Simulation summary

[r²SCAN] YMgNS (space group P4/mmm) (remark: without LO-TO splitting): highest-frequency Γ mode without LO–TO splitting = 376 cm^-1
[OFR2] Zn6Zr4NbTi (space group I4/mmm): density of states N(E) averaged over approximately EF ± 0.4 eV = 0.654 states/eV per atom
[BEEF-vdW] GaAl3N3P (space group P3m1): cell volume per atom = 14 Å^3/atom
[HSE06] ZnO (space group P3m1), (0001) biaxial strain, ε = +2.4%: cell volume per atom = 12 Å^3/atom [experiment: unstrained ZnO (P63mc): volume = 11.90 Å³/atom (293 K, diffraction)]